SrIn2P2 (space group P63/mmc, #194) / HSE06@PBE / calculated largest gap near E_F: 0.813 eV / calculated occupied-unoccupied gap: 0.813 eV
Ga3AlO6 (space group Cm, #8), neutral vacancy on the oxygen sublattice (site 3 of 6), 40-atom supercell / r2SCAN meta-GGA / calculated largest gap near E_F: 2.363 eV / calculated occupied-unoccupied gap: 2.363 eV [experiment: Al0.5Ga1.5O3 (alloy, monoclinic beta, C2/m): band gap 5.15 eV (film, XPS energy loss onset)]
Sr2ZnN2 (space group I4/mmm), Bi substituting for Sr, 1 in 10 / HSE06 hybrid DFT (remark: doubtful) / calculated largest gap near E_F: 0.752 eV
CuGaI4 (space group I-4) / HSEsol / calculated largest gap near E_F: 2.864 eV / calculated occupied-unoccupied gap: 2.864 eV